Calculations on trigonal Al$_2$Ti$_2$N (No. 164) with DFT (PBEsol) yield a formation enthalpy of -0.97 eV/atom.
Calculations on cubic Ir$_8$Ta$_9$Si$_8$ (No. 216) (non-spin-polarized) with DFT (r2SCAN) yield a cell volume per atom of 17.0 Å³/atom.
Calculations on rhombohedral Pt$_2$Sr$_3$ (No. 148) with DFT (r2SCAN) yield a modulus of rigidity of 18 GPa and a Young's modulus (Y) of 46 GPa.
Calculations on orthorhombic CaZnC$_2$O$_6$ (No. 53) with an estimate of Ce³⁺'s light (PBEsol ΔSCF and a learned potential's force constants) yield an estimated Stokes shift of the Ce³⁺ emission of 0.19 eV and an estimated spectral width of each of the two luminescence bands of trivalent cerium at 300 K of 191 meV.
Calculations on tetragonal HfRhTe (No. 129) with DFT (r2SCAN) yield a bulk modulus K of 74 GPa.
Calculations on monoclinic Pt$_2$OsMo$_3$ (No. 11) with DFT (r2SCAN) yield a magnetization M of 0.00 Bohr magnetons per atom.
Calculations on monoclinic Be$_4$MgTeSe$_4$ (No. 4) with r2SCAN+rVV10 yield a bulk modulus K of 69 GPa.
Calculations on MoBiCaNaO6 (Pna21, no. 33) with hybrid DFT (HSE06) yield a calculated lowest direct bandgap of 3.91 eV and a calculated band gap with SOC of 3.85 eV.
With r2SCAN+rVV10, we obtain for orthorhombic Cd$_2$MgSe$_3$ (No. 36) a formation enthalpy of -0.97 eV/atom.
Calculations on rhombohedral Si$_2$O$_3$Cl$_2$ (No. 148) with hybrid DFT (HSE06) yield a calculated energy gap of 7.32 eV.
With DFT (r2SCAN), we obtain for triclinic Ba$_2$Mo$_2$O$_5$HF$_7$ (No. 1) a density of 4.80 g/cc, a signed distance to the hull of all other phases (positive above) of 8 meV per atom and a cohesive energy (E$_{coh}$) of 5.15 eV/atom.
With r2SCAN+U, we obtain for rhombohedral Cu$_{31}$TlO$_{48}$ (No. 146) a cell volume per atom of 9.6 Å³/atom.
With DFT (r2SCAN), we obtain for a (11$\bar{2}$0)-oriented surface of rhombohedral HfCa$_4$O$_6$ (No. 167) a surface energy σ of 0.93 J m-2.
With DFT (r2SCAN), we obtain for the H interstitial (H$_{\mathrm{i}}$) in tetragonal Y$_4$CaSb$_4$Te (No. 139) (remark: in a cell of 20 atoms) an interstitial hydrogen binding energy of -1.08 eV and a relaxation volume Ω$_{rel}$ of an interstitial hydrogen atom of 1.3 Å3.
Calculations on monoclinic Lu$_4$Na$_2$Si$_7$CP$_2$N$_{16}$ (No. 8) with DFT (r2SCAN) yield a bulk modulus K of 182 GPa.
Calculations on monoclinic NbTeCl (No. 12) with r2SCAN+D4 yield a cell volume per atom of 25.0 Å³/atom.
Calculations on rhombohedral NiCaO$_3$ (No. 148) with r2SCAN+U yield a Wulff shape elongation of 1 and a particle flatness (Wulff model) of 1.47.
Calculations on monoclinic BeGe$_{20}$Si$_{10}$N$_{40}$ (No. 6) with DFT (r2SCAN) yield a signed distance to the hull of all other phases (positive above) of 45 meV per atom.
Calculations on a (103)-oriented surface of T′-phase praseodymium cuprate with r2SCAN+U+rVV10 yield a surface energy σ of 1.24 J m-2.
With r2SCAN+rVV10, we obtain for a (10$\bar{1}$2)-oriented surface of hexagonal NaRb$_2$ (No. 194) a workfunction of 2.17 eV.
Calculations on rhombohedral Ac$_3$AsSe$_3$ (No. 161) with DFT (r2SCAN) yield a modulus of rigidity of 33 GPa and a Young's modulus (Y) of 84 GPa.
With DFT (r2SCAN), we obtain for Hf$_2$Dy$_2$O$_7$ pyrochlore a bulk modulus K of 187 GPa.
Calculations on a (20$\bar{2}$1)-oriented surface of trigonal Os$_2$ThP$_2$ (No. 154) with DFT (r2SCAN) (remark: may be polar) yield a surface energy σ of 1.66 J m-2.
Calculations on the (111) surface of Li4MoO5 (C2/c) with r2SCAN+U yield a surface energy σ of 0.56 J m-2.
With hybrid DFT (HSE06), we obtain for chalcopyrite beryllium silicon nitride (No. 122) (wavelength: 589) a HSE06 refractive index at 589 nm of 2.03 and a double refraction at 589 nm calculated from HSE06 hybrid-functional bands of 0.001.
With hybrid DFT (HSE06), we obtain for V2Nb4CrSiO20 (P-4, no. 81) a calculated band gap with SOC of 3.21 eV.
Calculations on hexagonal Mg$_2$Y$_2$Si$_2$Te (No. 194) with r2SCAN+rVV10 yield a calculated energy gap of 0.18 eV.
With DFT (r2SCAN), we obtain for a (0001)-oriented surface of rhombohedral Hf$_9$N$_8$Te$_8$ (No. 166) a surface energy σ of 0.47 J m-2.
With HSEsol, we obtain for Y3CaLiGeS4 (Cm, no. 8) a magnetization M of 0.00 Bohr magnetons per atom.
With DFT (r2SCAN), we obtain for the (001) surface of BaRhAl4 (Pmma) a surface energy σ of 0.69 J m-2.
Calculations on a (310)-oriented surface of monoclinic NaSn$_6$Ge$_{24}$MoTe$_{32}$ (No. 8) with r2SCAN+rVV10 yield a surface energy σ of 0.42 J m-2.
Calculations on rhombohedral Al$_4$Zn (No. 166) with DFT (r2SCAN) yield a density of 3.68 g/cc, a signed distance to the hull of all other phases (positive above) of 12 meV per atom, a cohesive energy (E$_{coh}$) of 3.16 eV/atom and a density of states at the Fermi energy of 0.32 per eV per atom.